DFT results

- Mg3Cd3Zn2O8 in C2/m, neutral O vacancy (site 3 of 4), 32-atom cell: HISS calculated largest energy gap near the Fermi level 2.106 eV, calculated HOMO-LUMO energy gap ΔEHL 2.106 eV
- MgZn2O3 in P-3m1, Ag_Zn defect (site 2 of 2), on 1 of 16 sublattice sites: B1WC calculated largest energy gap near the Fermi level 1.025 eV, calculated HOMO-LUMO energy gap ΔEHL 0.000 eV, M_tot per cell 1 Bohr magnetons, largest single-site spin moment (m_max) 0.356 Bohr magnetons [experimental value: MgZn2O3 (alloy, P63mc): band gap 3.99 eV (film, optical transmission)]
- Y2Sc3InN6 in P4mm, Al substituting for In, 1 in 4: DD-RSH-CAM calculated largest energy gap near the Fermi level 1.365 eV, calculated HOMO-LUMO energy gap ΔEHL 1.365 eV
- BaCuP2O7 in P-1, Lu_Ba defect, on 1 of 4 sublattice sites: HSE06 hybrid DFT (remark: doubtful) calculated largest energy gap near the Fermi level 2.395 eV